{"formula": "spinel CdGa2O4", "sg": "Fd-3m", "case": "neutral Ga vacancy, 28-atom cell", "measured": "undoped CdGa2O4 (Fd-3m): band gap 3.5 eV (powder, diffuse reflectance)", "xc": "hybrid DFT (HSE06)", "calculated largest energy gap near the Fermi level [eV]": 1.462, "calculated energy separation between the highest filled and lowest empty states [eV]": 0.417, "cell spin magnetic moment [μB]": 3, "maximum local spin moment [μB]": 0.444}
{"formula": "(11-20) wurtzite gallium antimonide surface", "sg": "P63mc", "case": "8.6 Å thick layer", "measured": "GaSb (P63mc): band gap 0.84 eV (nanostructure, monochromated valence EELS onset)", "xc": "DFT (PBE)", "calculated E_g (direct) [eV]": 1.395}
{"formula": "(100) Co2VTiSi2 surface", "sg": "Pmn21", "case": "7.2 Å thick layer", "xc": "DFT-LDA", "mean density of states in a window of roughly ±0.2 eV centred on E_F [states/eV per atom]": 1.186}
{"formula": "tantalum disilicide", "sg": "P3112", "case": "molybdenum substitutional on tantalum (Mo_Ta), substitution level 1/9", "xc": "DFT (PBEsol)", "mean density of states in a window of roughly ±0.4 eV centred on E_F [states/eV per atom]": 0.304}
{"formula": "Zr3HfCN3", "sg": "Pmmm", "case": "neutral nitrogen on the carbon site (N_C), pure-element reservoirs, 32-atom supercell", "xc": "PET-OMAD-S (machine-learned potential)", "formation energy E_f [eV]": -1.76}
{"formula": "(11-20) Si2CGe surface", "sg": "P3m1", "case": "5.2 Å thick layer", "xc": "DFT (r2SCAN)", "surface formation energy [J m-2]": 0.71}
{"formula": "silver(I) arsenate", "sg": "P-43n", "case": "phosphorus substitutional on arsenic (P_As), substitution level 1/4", "xc": "DFT (r2SCAN)", "mean density of states in a window of roughly ±0.4 eV centred on E_F [states/eV per atom]": 0.045}
{"formula": "In3P2As", "sg": "I-4m2", "xc": "GFN1-xTB (tight binding)", "bulk modulus K [GPa]": 63}